Task: estimate the PET-OMAD-S (machine-learned potential) result for rock-salt lithium chloride (Fm-3m) (ε$_{biax}$ = +1% in the (110) plane).
Answer: atomic volume 16.5 A^3/atom
Experiment gives unstrained LiCl (Fm-3m) a volume of 17.00 Å³/atom (diffraction).

Q: What does DFT (PBE) give for CoPdSi2 (P21/m)?
A: The density is 6.888 g cm⁻³, the average nearest-neighbor distance is 2.328 Å, the unit-cell edge length a is 5.413 Å, the cell length b is 3.292 Å, the c-axis lattice parameter is 5.996 Å and the cell angle beta (conventional cell) is 90.94 degrees.